Computed values

crystal; symmetry; case; method; remark; result; lab value
orthorhombic KMnF₃; Pnma; -; HSE06; not the ground state; "computed max. energy gap near EF 3.919 eV; computed highest occupied to lowest unoccupied eigenvalue gap 3.919 eV; maximum local spin moment 4.471 Bohr magnetons"; ordered moment = 4.8 μB (for Mn, 10 K, neutron powder diffraction)
LiSnS₂; R3̄m; (101̄0) surface plane, 8.7 Å film; HSE06; -; IP 5.40 eV; -
TiNi3Al4; I4/mmm; (100) surface, 3.9 Å film; HSEsol; -; "DOS within ~0.2 eV of EF 0.363 states/eV per atom; near-EF spin polarization 13.76 %; maximum local spin moment 1.179 Bohr magnetons"; -
Ti₂ZnN; -; slab cut parallel to the (101̄0) plane, about 13 Å thick; PBEsol; -; "a 2.986 Å; lattice constant b 13.22 Å; mean nearest-neighbour (NN) spacing 2.185 Å; height difference Δz between the highest and lowest atoms 11.35 Å"; -
AuCuInSn₃; P3m1; Bi(Sn) defect (site 4 of 6), 1 in 18; r2SCAN; -; DOS within ~0.4 eV of EF 0.365 states/eV per atom; -
Mg2CoSn; P63/mmc; -; PBEsol+DMFT; -; "largest long-lived d-shell local moment in the paramagnetic state 0.202 Bohr magnetons; instantaneous d-shell moment (maximum over sites) 1.323 Bohr magnetons; QP mass enhancement 1.373"; -
CuTi2Te4; I41/amd; Hf substituting for Ti, 1 in 8; r2SCAN; -; "DOS within ~0.4 eV of EF 0.457 states/eV per atom; near-EF spin polarization 70.99 %; net μ_spin per cell 4.127 Bohr magnetons; maximum local spin moment 0.724 Bohr magnetons"; -
Ta2W3S10; P1; Se substituting for S (site 10 of 10), 1 in 20; r2SCAN; -; DOS within ~0.4 eV of EF 0.303 states/eV per atom; -
Pt₄S₅Te₃; Pm; -; TASK; -; computed bandgap energy 0.00 eV; -
FeGaGe; Fddd; (010) surface plane, 6.4 Å film; HSE12s; -; "DOS within ~0.2 eV of EF 0.257 states/eV per atom; near-EF spin polarization -9.29 %; maximum local spin moment 3.044 Bohr magnetons"; -
V₂CoNi₂Si₄; P3m1; -; PBEsol+DMFT; -; "largest long-lived d-shell local moment in the paramagnetic state 0.883 Bohr magnetons; instantaneous d-shell moment (maximum over sites) 2.111 Bohr magnetons"; -
La₃PAs₂; Immm; (010) surface plane, 12.1 Å film; HSE06; -; computed bandgap energy 0.15 eV; -
L12 Au₃Cu; -; -; LDA; -; DOS within ~0.4 eV of EF 0.299 states/eV per atom; -
YTaN₂; Pnma; Ti(Y) defect, 1 in 8; PET-OMAD-S (machine-learned potential); -; substitutional energy 1.37 eV; -
La₂AgCu; Pmc2₁; (110) surface plane, 7.3 Å film; PBEsol; -; computed bandgap energy 0.00 eV; -
MoAl₅; P6₃22; Sn(Mo) defect, 1 in 8; r2SCAN; -; "a 4.892 Å; c-axis lattice parameter 8.956 Å; mean dopant-site bond length (CN = 12) 2.913 Å; atomic volume change ΔΩ/Ω0 2.201 %"; -
BiTeO4; P1; Se substituting for Te (3-fold site), 1 in 8; OFR2; doubtful: it includes the strain energy of another functional's geometry; substitutional energy 1.16 eV; -
ZnMoO₄; -; Cd(Zn) defect in a sheet, 1 in 6; LDA; doubtful: it includes the strain energy of another functional's geometry; substitutional energy 0.91 eV; -
NbCuAl; I4mm; -; r2SCAN; -; "DOS within ~0.2 eV of EF 0.409 states/eV per atom; Fermi velocity averaged over the Fermi surface 5.024 10⁵ m/s"; -
CuRu5Pt2Zn2; C2; -; PET-OMAD-S (machine-learned potential); doubtful: the cell and its end members may not have kept one structure; mixing enthalpy with respect to C2/c Cu₃PtZn and C2/c Ru₃PtZn 88.24 meV atom⁻¹; -
Ga₇Te₁₀; R32; Mo(Te) defect (site 2 of 5), 1 in 20; r2SCAN; -; substitutional energy 4.04 eV; -
Mg₅Rh₄Pt; P4/mmm; -; PBEsol; -; V/N 14.7 Å³/atom; -
wurtzite AlP; P63mc; (11-20) surface, 7.7 Å film; r2SCAN; -; computed bandgap energy 2.29 eV; bulk AlP (F-43m): band gap = 2.45 eV (300 K, indirect absorption edge)
Cs2IBr3F2; I4mm; -; r2SCAN; -; electron effective mass m* 0.48 m₀; -
SrMgSn; Pnma; (100) surface plane, 12.1 Å film; r2SCAN+rVV10; -; work function 4.27 eV; -
V₄InC₂As; P6̄m2; Cr(V) defect (site 2 of 2), 1 in 16; r2SCAN; -; "a 3.050 Å; c-axis lattice parameter 12.38 Å; mean dopant-site bond length (CN = 3) 1.990 Å; atomic volume change ΔΩ/Ω0 -0.409 %"; -
AgZnInS₃; P1; -; r2SCAN; -; V/N 22.8 Å³/atom; -
Mg₄Pd₅Cu; P4/mmm; Pt(Pd) defect (next to 4 Cu, 4 Mg and 6 Pd), 1 in 20; vdW-DF2; -; substitutional energy -0.21 eV; -
Hf2Ta3Mo3C8; P1; neutral Ta vacancy (site 3 of 3), 32-atom cell, from the pure elements; PBEsol; -; E_f 4.68 eV; -
Na₂AlScTeSe₃; C2/m; -; PET-OMat-S (machine-learned potential); -; "Hill-averaged shear modulus GH 24.01 GPa; VRH Young's modulus 59.94 GPa; Γ-point frequency of the computational cell's topmost phonon branch 325.7 cm-1; mixing enthalpy with respect to P2/m Na₂AlScTe₄ and P2/m Na₂AlScSe₄ 22.45 meV atom⁻¹; Poisson's ratio from the Hill-averaged bulk and shear moduli 0.248; longitudinal sound speed in the polycrystalline material 4.173 km s⁻¹"; -
Ti₂W; I4/mmm; Bᵢ⁰ defect, 27-atom cell, Ti-rich; mBEEF; doubtful: it includes the strain energy of another functional's geometry; E_f 0.05 eV; -
PdNiCuIn2; P3m1; -; MACE-MPA-0 (machine-learned potential); -; softest optical mode frequency at q = 0 (negative if unstable) 68.61 cm-1; -